PtPbCSn (P3m1), on the lattice of GePbCSn by rev-vdW-DF2 => mean nearest-neighbor separation 2.398 Å, mean first-shell distance ⟨R⟩ for the Pt site 2.683 Å
monoclinic ordered Sn0.375Ge0.625 (Cm), sheared by +2.25% between the [010] and [100] axes by LAK => calculated energy band gap 0.00 eV
hexagonal Y3Cu2 (P63/m) by PBEsol => calculated energy band gap 0.00 eV
orthorhombic SiO2 (Ima2), (001) biaxial strain, ε = +1% by PBEsol => mean atomic volume 18.5 Å3/atom; vs experiment: unstrained SiO2 (P3221): volume 12.56 Å³/atom (diffraction)